formula & space group & case & theory & remark & highest zone-center phonon frequency [cm-1] & lab value \\
\hline
NbVB6 & Cm & - & DFT (PBEsol) & without LO-TO splitting & 851 & - \\
C12H4I4O2S4 & P-1 & at 4 GPa & rVV10 & without LO-TO splitting & 3175 & - \\
hexagonal PbIn$_{2}$C & P6$_{3}$/mmc & - & hybrid DFT (HSE06) & without LO-TO splitting & 359 & - \\
HfMo2 & Fd-3m & - & DFT (PBEsol) & without LO-TO splitting & 348 & - \\
trigonal NbTaTiN$_{3}$ & P3m1 & - & PET-OMat-S (machine-learned potential) & without LO-TO splitting & 536 & - \\
Mg2Si & Fm-3m & +0.8% uniaxial strain along [111] & DFT (PBEsol) & without LO-TO splitting & 283 & unstrained Mg2Si (Fm-3m): highest zone-centre phonon 267 cm⁻¹ (at 300 K) \\
trigonal HgCdSSe & P3m1 & - & PET-OMat-S (machine-learned potential) & without LO-TO splitting & 241 & - \\
tetragonal Ni$_{9}$Rh$_{2}$Cr & P4/mmm & - & DFT (PBEsol) & without LO-TO splitting & 286 & - \\